{"formula": "InSbTe2Se", "case": "sheet", "xc": "r²SCAN+D3(BJ)-ATM", "remark": "doubtful", "electron affinity [eV]": 5.14}
{"formula": "MgP2SnS6", "case": "sheet, +0.8% biaxial strain in its plane", "xc": "DFT (r2SCAN)", "hole mass (harmonic mean over directions) [m_e]": 0.840, "energy relative to the unstrained cell [meV/atom]": 0.920, "mean in-plane stress, positive in tension [N/m]": 0.586}
{"formula": "rutile hafnium oxide", "xc": "PBEsol+U", "hole mass (harmonic mean over directions) [m_e]": 1.957}
{"formula": "Ag₅La", "sg": "No. 191", "xc": "DFT-PBEsol", "volume [Å³/atom]": 20.4}
{"formula": "Ti2SnCN2", "sg": "P3m1", "xc": "MACE-MPA-0 (machine-learned potential)", "lowest optical phonon at the zone centre (negative if imaginary) [cm⁻¹]": 82.92}
{"formula": "Ba2ZrSnO6", "sg": "Fm-3m", "case": "at 4 GPa", "xc": "HSE06@PBE", "calculated band gap [eV]": 6.37, "observed": "BaZr0.5Sn0.5O3 (alloy, Pm-3m) at ambient pressure: band gap 4.2 eV (UV-vis diffuse reflectance at room temperature)"}
{"formula": "hexagonal MnPtGa", "sg": "P63/mmc", "case": "no spin", "xc": "DFT (r2SCAN)", "volume [Å³/atom]": 13.6, "observed": "MnPtGa (P63/mmc): volume 15.08 Å³/atom (diffraction)"}
{"formula": "NiPd₂PtSi₄", "sg": "No. 6", "case": "external pressure of 6 GPa", "xc": "PET-MAD-S 1.6 (machine-learned potential)", "volume [Å³/atom]": 13.7}
{"formula": "NiPtRu₂Si₄", "sg": "No. 6", "xc": "MACE-MPA-0 (machine-learned potential)", "remark": "without LO-TO splitting", "top optical phonon [cm-1]": 404}
{"formula": "ZnHgBa₂O₄", "sg": "No. 123", "case": "(001)-plane biaxial strain: -1%", "xc": "DFT-PBE", "lowest optical phonon at the zone centre (negative if imaginary) [cm⁻¹]": 52.69}
{"formula": "YIn2GaO6", "sg": "R3", "xc": "DFT-PBEsol", "calculated band gap [eV]": 2.14}
{"formula": "hafnium disulfide (HfS₂)", "case": "two-dimensional crystal", "xc": "DFT-PBEsol", "calculated band gap [eV]": 1.25}
{"formula": "AlSb", "sg": "F-43m", "xc": "GW (G0W0 from PBE)", "calculated band gap [eV]": 1.70, "observed": "band gap 1.6 eV (300 K)"}
{"formula": "HfZrTaN3", "sg": "P-3m1", "xc": "PET-OMat-S (machine-learned potential)", "shear modulus (Hill average) [GPa]": 114.8, "Young's modulus (Hill average) [GPa]": 301.3, "elastic constant C11 [GPa]": 410.9, "elastic constant C12 [GPa]": 176.1, "elastic constant C13 [GPa]": 218.8, "elastic constant C33 [GPa]": 365.6}
{"formula": "BiIn₂Al₂As₂Sb", "sg": "No. 25", "xc": "DFT-PBE", "volume [Å³/atom]": 30.4}
{"formula": "NiLuCa₃O₆", "sg": "No. 167", "xc": "PBE+U", "energy of formation [eV/atom]": -2.94}